First-principles data

We ran DFT (PBEsol) on Th3Pd4Cu4 in Immm and found that its atomic volume is 18.4 Å^3/atom.

We ran r2SCAN meta-GGA on MgGeAs2 in I-42d and found that its atomic volume is 24.7 Å^3/atom.

We ran r2SCAN meta-GGA on ordered Ba0.75Sr0.25Al2 in P4/mmm and found that its atomic volume is 29.1 Å^3/atom.

We ran r²SCAN+rVV10 on ordered CsI0.5Br0.5 in P4/mmm and found that its atomic volume is 42.6 Å^3/atom.

When wolframite-type InTaO4 is calculated with r²SCAN+rVV10, the atomic volume is 12.0 Å^3/atom. As measured, it has a volume of 11.98 Å³/atom (diffraction).

We ran r²SCAN+rVV10 on Y3Co2 in Pnnm and found that its atomic volume is 22.8 Å^3/atom. In experiments on it, the volume is 22.86 Å³/atom (diffraction).

When Ba3PN in P6_3/mmc is calculated with r²SCAN+rVV10, the atomic volume is 28.9 Å^3/atom.

When NaCaLaCl6 in P3 is calculated with r2SCAN meta-GGA, the atomic volume is 23.7 Å^3/atom.